Calculated properties

At the PBEsol level, ordered Mg0.5Zn0.5O in P-4m2 ((001) biaxial strain, ε = +1%) shows an average volume per atom of 12 Å³ per atom. At the PBEsol level, yttrium sesquiselenide (Y2Se3) in C2/m ((001) biaxial strain, ε = +3%) shows an average volume per atom of 29 Å³ per atom. According to PBEsol, Si in C2/m has an average volume per atom of 21 Å³ per atom. When Si (Fd-3m) is measured, the volume is 20.02 Å³/atom (298 K, diffraction). At the r²SCAN+D3(BJ)-ATM level, Cs2HfCl6 in Fm-3m shows an average volume per atom of 31 Å³ per atom. According to r²SCAN0, Cu2CdGeSSe3 in Cm (at 2 GPa) has an average volume per atom of 22 Å³ per atom. At the PBEsol level, Sc2AlP in Cmcm shows an average volume per atom of 19 Å³ per atom. According to GFN1-xTB (tight binding), ordered Ga0.5Al0.5P0.75As0.25 in R3m has an average volume per atom of 22 Å³ per atom. At the PBEsol level, Si4GeSn3 in Cm (-3% uniaxial strain along [100]) shows an average volume per atom of 25 Å³ per atom. At the r²SCAN level, BeAg2GeO4 in I-4 shows an average volume per atom of 12 Å³ per atom. At the N12 level, IrLu in P63/mmc shows an average volume per atom of 21 Å³ per atom. In experiments on IrLu (Pm-3m), the volume is 18.50 Å³/atom (diffraction). According to PBEsol+D3(BJ), CBrN in Pmmn has an average volume per atom of 21 Å³ per atom. According to r²SCAN+rVV10, Cu2CdTiS2Te2 in Fmm2 (at 2 GPa) has an average volume per atom of 23 Å³ per atom. According to CHGNet 0.3.0 (machine-learned potential), zirconium monotelluride (ZrTe) in P-6m2 (+1.5% uniaxial deformation along [11-20]) (remark: doubtful: it relaxed to a cell whose proportions differ from the given one's by over 8%) has an average volume per atom of 24 Å³ per atom. Experimentally, unstrained ZrTe (P-6m2) has a volume of 23.63 Å³/atom (diffraction). According to MACE-MPA-0 (machine-learned potential), Ir3Ni5Ta4 in C2/m has an average volume per atom of 14 Å³ per atom. At the rMS-RPBEl level, ordered BeSnP0.5As1.5 in C2 ((001) biaxial strain, ε = +1.5%) shows an average volume per atom of 22 Å³ per atom. According to LDA, Co4Sb3AsS4 in P1 has an average volume per atom of 15 Å³ per atom. At the r²SCAN+SOC level, AuPt4 in C2/m shows an average volume per atom of 16 Å³ per atom. According to HSE06, ordered CuIn0.5Ga0.5S2 in I-42m has an average volume per atom of 20 Å³ per atom. At the MACE-MPA-0 (machine-learned potential) level, In3Ni2 in P-3m1 (-1.6% uniaxial deformation along [11-20]) shows an average volume per atom of 18 Å³ per atom. Experimentally, unstrained In3Ni2 (P-3m1) has a volume of 17.65 Å³/atom (diffraction). At the SCAN level, AuTa in P4/nmm (superlattice with 2/2 periodicity) shows an average volume per atom of 17 Å³ per atom. According to r²SCAN, paramelaconite (Cu4O3) has an average volume per atom of 12 Å³ per atom. When Cu4O3 (I41/amd) is measured, the volume is 12.09 Å³/atom (diffraction). According to LDA, BaGeSr in F-43m has an average volume per atom of 37 Å³ per atom. At the optB88-vdW level, Cu2NiZn3 in P4/mmm shows an average volume per atom of 13 Å³ per atom. At the PBEsol level, Ga3BAs2Sb2 in Pmm2 shows an average volume per atom of 23 Å³ per atom.